Formula; Space group; Case; Functional; Result; lab value
TaSe₂; -; 2D form, +1.5% uniaxial strain along a shortest lattice vector; MACE-MPA-0 (machine-learned potential); softest optical mode frequency at q = 0 (negative if unstable) 126.7 cm-1; -
A-type Lu₂O₃; P-3m1, trigonal; +1.5% biaxial strain in the (0001) plane; LAK; volume per atom 13.3 A^3/atom; unstrained Lu2O3 (I213): volume = 14.02 Å³/atom (diffraction)
MnN; I-4m2; -1.5% biaxial strain in the (001) plane; PBE; "electronic density of states near the Fermi level (within about 0.4 eV) 0.878 states/eV per atom; largest on-site spin moment 1.478 μ_B; strain-induced change in total energy 2.179 meV per atom; half-trace of the in-plane stress tensor (compression negative) -2.068 GPa"; unstrained MnN (θ, tetragonally distorted rocksalt, I4/mmm): ordered moment = 3.3 μB (for Mn, 298 K, neutron powder diffraction)
Mg2Zn2SSe3; P3m1; +1% biaxial strain in the (0001) plane, other dimensions held; PBE0@PBE; theoretical band gap 3.57 eV; -
IrNi₇Ge₂Si₆; Pm, monoclinic; -; PET-OMat-S (machine-learned potential); volume per atom 12.8 A^3/atom; -
MgCd₂Se₃; P3m1, trigonal; P3m1 order with 33% unlike pairs; PBEsol; theoretical minimum direct band gap 0.765 eV; -
RuTiO₄; Cmmm, orthorhombic; -; MACE-MPA-0 (machine-learned potential); formation enthalpy -2.07 eV atom⁻¹; -
W₂Se₃S; Cm, monoclinic; +2.4% biaxial strain in the (001) plane; r²SCAN+D3(BJ); "longest center-to-vertex distance in the W coordination polyhedron 2.551 Å; ε⊥ (normal to the (001) plane) -1.330 %"; -